NaLiC2 (Imm2), (100) surface, 6.1 Å film / HSE06@PBE / theoretical band gap 4.45 eV
iron aluminum indium carbide (Fe6AlInC2) (#225) / PBEsol / lattice constant a 7.521 Å
strontium titanium iron oxide (Sr2TiFeO6) (#225), calcium substitutional on strontium (CaSr), 1-in-8 replacement / HSE06 / net spin moment of the cell 16 μB / largest spin moment on one atom 3.533 μB
ordered AlP0.5As0.5(11-20) surface (#160), 5.9 Å thick / HSE06 / ionization energy 5.91 eV
hcp magnesium, neutral vacancy (VMg), pure-element reservoirs, 36-atom supercell / EAM (force field) / formation energy 0.93 eV; vs expt.: Mg (P63/mmc): vacancy formation energy 0.874 eV
rubidium iridium fluoride (Rb2IrF6) (#164) / PBE / largest spin moment on one atom 0.492 μB
Sr2CuO3 (Immm), neutral Sr-on-Cu antisite, 30-atom cell, from the pure elements / MACE-MPA-0 (machine-learned potential) / formation energy -1.07 eV
brookite titanium dioxide(010) surface, 4.6 Å thick / PBE / ionization energy 8.08 eV; vs expt.: TiO2 (anatase, I41/amd): ionisation energy 7.3 eV (valence band maximum relative to vacuum)
Al3PAs2(010) surface (#9), 11.9 Å thick / PBE / ionization energy 5.55 eV
TlNa4Cl4Br (#166) / PBEsol / elastic Debye temperature 217.9 K
Ni3Al4 (C2/m), (110) surface, 10.8 Å film / PBEsol / surface energy 1.72 J/m²
MoWGe2Si2(110) surface (#99), 4.6 Å thick / PBE / surface energy 1.81 J/m²
ordered W0.5Mo0.5S2 (#164), antimony substitutional on molybdenum (SbMo), 1-in-8 replacement / PBE+D3(BJ) / lattice constant a 3.186 Å / lattice constant c 24.07 Å / mean distance from the doped site to its 6 nearest neighbours 2.517 Å / change in volume per atom 1.637 %
sinoite (disilicon dinitride oxide), (010) surface plane, 5.5 Å thick / PBE0@PBE / ionization energy 7.67 eV
TiGeO4(010) surface (#65), 12.9 Å thick / MACE-MPA-0+D3(BJ) (machine-learned potential) / surface energy 1.08 J/m²
Al4P2AsSb (R3m) / PBE / formation energy -0.42 eV per atom
cubic perovskite BTO / PBEsol / volume 12.7 Å³ per atom; vs expt.: volume 12.86 Å³/atom (diffraction)
MoMn intermetallic (#65) / PET-OMat-S (machine-learned potential) / volume 13.6 Å³ per atom
Zn8Cd2Te3S3Se4 (#6) / LDA / mean distance from S to its 4 nearest neighbours 2.386 Å / mean distance from Te to its 4 nearest neighbours 2.626 Å
copper gallium aluminum oxide (Cu2GaAlO4) (#58) / r2SCAN / electron effective mass 0.55 electron masses
ordered Al0.75In0.25P (#215) / PBE / volume 22.1 Å³ per atom
ordered Zr0.5Ti0.5C(11-20) surface (#166), 8.0 Å thick / r2SCAN (remark: doubtful: it includes the strain energy of another functional's geometry) / surface energy 3.48 J/m²
chalcopyrite zinc germanium arsenide (#122) / PBE / formation energy -0.17 eV per atom; vs expt.: formation enthalpy -73.2 kJ/mol
ordered Ge0.9Si0.1 (#8), neutral germanium-site vacancy (VGe) (site 1 of 9), 30-atom supercell, Si-rich conditions / PET-OMat-S (machine-learned potential) / formation energy 2.37 eV